DFT results

DFT (r2SCAN) run on calcium palladium oxide (Ca2PdO4) (Pbam, No. 55) finished: effective mass of electrons along the crystallographic c axis = 0.93 m0, me* along a = 1.5 m0, electron effective mass along the b axis = 3.4 m0
r2SCAN+rVV10 run on MgBi2 (Cmcm) finished: ωp = 7.19 eV, root-mean-square Fermi velocity = 10.7 ×10⁵ m/s, figure of merit ρ0λ = 11.3 ×10⁻¹⁶ Ω m², lowest plasma frequency ωp = 5.14 eV, Drude plasma energy (maximum over directions) = 8.37 eV, ρ × λ (best axis) = 8.97 ×10⁻¹⁶ Ω m²
r2SCAN+U run on lanthanum bismuth nickel oxide (La2BiNiO6) (P2_1/c, No. 14) finished: ρ × λ (worst axis) = 431 ×10⁻¹⁶ Ω m², transport spin polarization = 26 %
DFT (r2SCAN) run on Ba-Pd-Ga compound BaPd4Ga6 (P-6m2, No. 187) finished: number of electrons in occupied 5p states per Ba atom = 5.9, mean energy of the filled barium 5p states measured from the Fermi level = -13.21 eV, number of electrons in occupied 4d states per Pd atom = 9.3, mean energy of the filled palladium 4d states measured from the Fermi level = -3.42 eV, number of electrons in occupied 4s states per Ga atom = 1.2, mean energy of the filled gallium 4s states measured from the Fermi level = -6.15 eV
DFT (r2SCAN) run on Mg-Zr-Zn compound MgZrZn (P4mm, No. 99) finished: ΔHf = -0.17 eV/atom
DFT (r2SCAN) run on Co-Ag-Zn compound Co2AgZn9 (P4/mmm, No. 123) finished: density of states at the Fermi energy = 0.27 per eV per atom
DFT (r2SCAN) run on tungsten aluminum boride (WAlB) (Cmcm, No. 63) finished: unscreened intraband plasma energy = 3.51 eV, smallest eigenvalue of the unscreened plasma frequency tensor = 2.19 eV, solar absorptance of an opaque sample = 52 %, fraction of daylight transmitted by a 10-nm-thick film = 32 %, ⟨ε2^inter⟩ (800–2500 nm) = 23
r2SCAN+rVV10 run on Pr-Mn-Bi compound Pr3MnBi5 (P6_3/mcm, No. 193) (remark: 4f levels left out) finished: DOS(EF) (with SOC) = 0.44 per eV per atom
DFT (r2SCAN) run on strontium palladium hafnium oxide (Sr2PdHfO6) (Fm-3m, No. 225) finished: energy above the convex hull = 14 meV atom⁻¹, cohesion energy = 5.74 eV/atom, crystal density = 7.16 g/cc, formation enthalpy with spin-orbit coupling = -2.634 eV/atom
r2SCAN+rVV10 run on La4SiSbN (Cmcm, No. 63) finished: avg. Bader vol. (La) = 24.9 Å³, avg. Bader vol. (Si) = 40.6 Å³, avg. Bader vol. (Sb) = 44.3 Å³, avg. Bader vol. (N) = 14.7 Å³
DFT (r2SCAN) run on Ba-Mg-Ag compound Ba4Mg3Ag (P4/mmm, No. 123) finished: ωp = 3.71 eV, root-mean-square Fermi velocity = 4.70 ×10⁵ m/s, figure of merit ρ0λ = 17.8 ×10⁻¹⁶ Ω m², lowest plasma frequency ωp = 3.58 eV, Drude plasma energy (maximum over directions) = 3.77 eV, ρ × λ (best axis) = 16.6 ×10⁻¹⁶ Ω m²
r2SCAN+U shifted to the HSE06 gap run on cesium magnesium molybdenum fluoride (CsMgMoF6) (Imma, No. 74) finished: direct absorption onset at α = 1 μm⁻¹ = 4.88 eV, calculated absorption edge offset above Eg = 0.95 eV, direct absorption onset at α = 10 μm⁻¹ = 7.92 eV, direct contribution to the absorption coefficient at 589 nm = 0.00 per μm, photovoltaic efficiency limit of a 0.5 μm film from direct optical transitions = 0.0 %
DFT (r2SCAN) run on SrAuAl (P-6m2) finished: ρ × λ (worst axis) = 12.8 ×10⁻¹⁶ Ω m²
DFT (r2SCAN) run on TbIr4B4 (P42/n), 193Ir Mössbauer spectrum finished: Ir IS vs. Ir metal = 0.12 mm/s
r2SCAN+rVV10 run on C26H22Br2N2O2 (P-1, No. 2) finished: average QTAIM charge of C = 0.12 e, average QTAIM charge of H = 0.15 e, average QTAIM charge of O = -1.21 e, average QTAIM charge of N = -1.29 e, average QTAIM charge of Br = -0.74 e
DFT (r2SCAN) run on V-Mn-Ga compound V4MnGa (P4/mmm, No. 123) finished: imaginary part of the dielectric constant due to interband transitions at 3 eV = 24, imaginary part of the dielectric constant due to interband transitions at 5 eV = 9.1
DFT (r2SCAN) run on Rh-Ga compound Rh2Ga5 (C2/c, No. 15) finished: average QTAIM charge of Rh = -0.97 e, average QTAIM charge of Ga = 0.39 e
r2SCAN+rVV10 run on C13H10N2O4 (P-1, No. 2) finished: Pugh's ratio B/G = 2.33, longitudinal elastic wave velocity (vl) = 3.59 km/s, transverse wave speed cT = 1.87 km/s, mean sound velocity vm = 2.10 km/s, Debye temperature θD = 296 K, minimum lattice thermal conductivity κ_min = 0.92 W m⁻¹ K⁻¹
r2SCAN+rVV10 run on Zn(NH3)CO3 (Pna2_1, No. 33) finished: 11 component of the elastic stiffness tensor in Voigt notation = 39.3 GPa, 12 component of the elastic stiffness tensor in Voigt notation = 18.5 GPa, 13 component of the elastic stiffness tensor in Voigt notation = 14.5 GPa, 22 component of the elastic stiffness tensor in Voigt notation = 61.0 GPa, 23 component of the elastic stiffness tensor in Voigt notation = 28.8 GPa, 33 component of the elastic stiffness tensor in Voigt notation = 27.4 GPa
r2SCAN+rVV10 run on lanthanum magnesium gold telluride (LaMgAuTe3) (P2_1/m, No. 11) finished: average electron effective mass = 0.25 m0
DFT (r2SCAN) run on Zr-Cu-Zn compound ZrCu2Zn (Fm-3m, No. 225) finished: V/N = 14.6 Å³/atom [experiment: volume 14.75 Å³/atom (diffraction)]
hybrid DFT (HSE06) run on MnN2S2 (P-1, No. 2) finished: calculated minimum vertical gap between the valence and conduction bands = 1.33 eV
HSE06 + spin-orbit coupling run on Cs2KRh(CN)6 (P21/c) finished: average electron effective mass = 21.00 m0
DFT (r2SCAN) run on yttrium silver molybdenum oxide (YAgMo2O8) (I-4m2, No. 119) finished: electric field gradient Vzz at Ag = 6.10 ×10²¹ V/m², electric field gradient asymmetry η at the silver nucleus = 0.00, electric field gradient Vzz at Y = 4.83 ×10²¹ V/m², electric field gradient asymmetry η at the yttrium nucleus = 0.00